DFT (PBE) gives L10 FeNi [P4/mmm] a density of states N(E) averaged over approximately EF ± 0.2 eV of 0.612 states/eV per atom, a mean Fermi speed of 4.598 10⁵ m/s, a near-EF spin polarization of -33.38 % and a highest spin moment of any atom of 2.601 μB. Measurements on FeNi (alloy, Fm-3m) find an ordered moment of 2.6 μB (for Fe, neutron diffuse scattering).
DFT-LDA gives rhombohedral SnCd4SeTe4 [R3m] a density of states N(E) averaged over approximately EF ± 0.2 eV of 0.209 states/eV per atom.
LAK gives cubic Ge2ZrTiO6 [Fm-3m] a calculated direct band gap of 2.035 eV.
DFT (PBE) gives cubic ZrO2 [Fm-3m] (at 8 GPa) (remark: without LO-TO splitting) a highest Γ-point phonon frequency of 573 1/cm. In experiments on ZrO2 (monoclinic, P21/c) at ambient pressure, the highest zone-centre phonon is 753 cm⁻¹ (powder, Raman spectroscopy).
SevenNet-l3i5 (machine-learned potential) predicts that RuNiAl3 [I4mm] has a lowest optical-branch frequency at the BZ center (negative for an imaginary mode) of 104.4 1/cm.
CHGNet 0.3.0 (machine-learned potential) gives monoclinic Ti2NbMoS8 [C2/m] (+1% biaxial strain in the (100) plane) a strain energy Es of 0.837 meV per atom and an average in-plane normal stress (+ tensile, − compressive) of 0.732 GPa.
PET-OMat-S (machine-learned potential) predicts that CrTi4NbN6 [P-3m1] has a GH of 134.7 GPa, a VRH-averaged elastic modulus E of 343.5 GPa, a second-order elastic constant C11 of 438.7 GPa, a second-order elastic constant C12 of 156.7 GPa, a second-order elastic constant C13 of 178.2 GPa and a second-order elastic constant C33 of 385.6 GPa.
DFT-LDA predicts that orthorhombic HfTa2C3 [Cmcm] has an enthalpy of formation of -0.8 eV per atom.
GW (G0W0 from LDA) predicts that trigonal ordered Ga0.5In0.5P [P3m1] has a calculated direct band gap of 1.269 eV. As measured, Ga0.5In0.5P (alloy, F-43m) has a band gap of 1.98 eV.
r2SCAN meta-GGA gives monoclinic MoCu5 [Cm] a density of states N(E) averaged over approximately EF ± 0.2 eV of 0.564 states/eV per atom.
PET-OMAD-S+D3(BJ) (machine-learned potential) gives rhombohedral BiAlO3 [R3c] (-2.25% biaxial strain in the (0001) plane) a strain energy Es of 15.13 meV per atom and an average in-plane normal stress (+ tensile, − compressive) of -10.31 GPa.
r2SCAN+D4 gives θ-Al2Cu [I4/mcm] (at 3 GPa) a density of states N(E) averaged over approximately EF ± 0.2 eV of 0.309 states/eV per atom.